{"formula": "TiCu2Ge", "sg": "No. 123", "xc": "OFR2", "calculated energy gap [eV]": 0.00}
{"formula": "IrNi7", "sg": "No. 225", "xc": "PBEsol+DMFT", "calculated energy gap [eV]": 0.00}
{"formula": "rhombohedral ScCuO2", "case": "under uniaxial strain of -3.6% in the [0001] direction, other dimensions fixed", "xc": "r2SCAN", "calculated energy gap [eV]": 2.53, "observed": "unstrained ScCuO2 (3-layer polytype, R-3m): optical gap 3.88 eV (powder, UV-vis absorption spectra)"}
{"formula": "ZrSnS2Se2", "sg": "No. 6", "xc": "BEEF-vdW", "calculated energy gap [eV]": 0.00}
{"formula": "Cs3K2AuSb2", "sg": "R-3m", "case": "+2.4% biaxial strain in the (0001) plane, other dimensions held", "xc": "optB88-vdW", "calculated energy gap [eV]": 0.82}
{"formula": "KAlPH", "sg": "P63mc", "xc": "DD-RSH-CAM", "calculated energy gap [eV]": 3.55}
{"formula": "SrZn3Ag2", "sg": "P6/mmm", "xc": "MS2", "calculated energy gap [eV]": 0.00}
{"formula": "Cs2SeS2", "sg": "No. 36", "xc": "DD-r2SCANH", "calculated energy gap [eV]": 3.09}
{"formula": "SnGe2C", "sg": "No. 160", "case": "(0001) in-plane biaxial strain of +1%", "xc": "HSE06", "calculated energy gap [eV]": 0.00}
{"formula": "carbon diselenide", "sg": "No. 64", "case": "at 4.5 GPa", "xc": "HISS", "calculated energy gap [eV]": 2.04}
{"formula": "chromium silicon tritelluride", "sg": "No. 148", "case": "+0.8% [1-100] uniaxial strain", "xc": "HISS", "calculated energy gap [eV]": 1.00, "observed": "unstrained CrSiTe3 (layered rhombohedral R-3): band gap 0.4 eV (single crystal, 300 K, UV-visible absorption)"}
{"formula": "Mo2WN6", "sg": "No. 21", "xc": "HSE06", "calculated energy gap [eV]": 1.12}
{"formula": "SrAuIn2Ge", "sg": "No. 107", "case": "-0.5% [110] uniaxial strain", "xc": "HSE03", "calculated energy gap [eV]": 0.00}
{"formula": "Sr2RuGa", "sg": "No. 160", "xc": "HSEsol", "calculated energy gap [eV]": 0.00}
{"formula": "Sr5In", "sg": "R32", "xc": "HSE12", "calculated energy gap [eV]": 0.00}
{"formula": "Nb10CoRh", "sg": "No. 12", "case": "(100) in-plane biaxial strain of +3%, no out-of-plane cell relaxation", "xc": "r2SCAN", "calculated energy gap [eV]": 0.00}
{"formula": "Ge2BiGaTe5", "sg": "No. 8", "xc": "LDA", "calculated energy gap [eV]": 0.39}
{"formula": "GeSb4Se7", "sg": "No. 164", "case": "sheared by +3% between the [1-100] and [0001] axes", "xc": "optPBE-vdW", "calculated energy gap [eV]": 0.16}
{"formula": "Sn3NbGa2N2", "sg": "No. 156", "xc": "HISS", "calculated energy gap [eV]": 0.00}
{"formula": "KYIn2I5Cl", "sg": "No. 1", "xc": "PBEsol", "calculated energy gap [eV]": 2.37}
{"formula": "Sn3GeO8", "sg": "No. 12", "xc": "PBEsol", "calculated energy gap [eV]": 0.91}
{"formula": "Zn2Al3GaO8", "sg": "R-3m", "xc": "HSE06", "calculated energy gap [eV]": 5.54}
{"formula": "BaRh2O6", "sg": "No. 162", "case": "lattice parameters set to CaRh2O6 values", "xc": "WC", "calculated energy gap [eV]": 0.00}
{"formula": "Ta2Si3C4Ge", "sg": "No. 119", "case": "(110) in-plane biaxial strain of -4.5%", "xc": "HSE06", "calculated energy gap [eV]": 0.00}